First-principles data

Calculations on tetragonal Si in P4₂/mnm with r²SCAN yield a calculated Eg of 1.4 eV. Experimentally, Si (crystalline, Fd-3m) has a band gap of 1.1 eV.
Calculations on K2Te in Fm-3m with HSE yield a calculated Eg of 3.0 eV.
Calculations on monoclinic TaMoC in P2₁/c with r²SCAN yield a calculated Eg of 0.0 eV.
Calculations on cubic U₃Co₃Sb₄ in I-43d with r²SCAN yield a calculated Eg of 0.0 eV. When U3Co3Sb4 (I-43d) is measured, the band gap is 0 eV (metallic, no gap).
Calculations on orthorhombic MnFe(PO₄)₂ in Pmc2₁ with r2SCAN+U yield a calculated Eg of 1.5 eV.
With r²SCAN, we obtain for rhombohedral K₄MgTe₃O₁₂ in R-3m a calculated Eg of 2.1 eV.
Calculations on monoclinic Rb₂KFeF₆ in C2/m with HSE yield a calculated Eg of 5.3 eV.
With GGA-PBE, we obtain for LaCuSe2 in P21/c a calculated Eg of 0.9 eV.
Calculations on trigonal Rb₂ScReO₆ in P-31c with HSE yield a calculated Eg of 3.7 eV.
With r2SCAN+D4, we obtain for monoclinic C₂H₅NCl in C2/m a calculated Eg of 1.7 eV.
Calculations on orthorhombic Rb₃Al₂(PO₄)₃ in Cmc2₁ with DD-r2SCANH with spin-orbit coupling yield a calculated Eg of 9.1 eV.
With r2SCAN0, we obtain for elpasolite Cs2NaYF6 in Fm-3m a calculated Eg of 10.7 eV.
Calculations on hexagonal Y₃Zr₇Si₈ in P-62m with r²SCAN yield a calculated Eg of 0.0 eV.
Calculations on Cs2AuInBr6 in Fm-3m with HSE yield a calculated Eg of 0.0 eV.
With HSE, we obtain for tetragonal LiLaNb₂O₇ in I-4m2 a calculated Eg of 3.1 eV.
Calculations on rhombohedral Ca₃LuSb₃ in R3c with HSE yield a calculated Eg of 0.8 eV.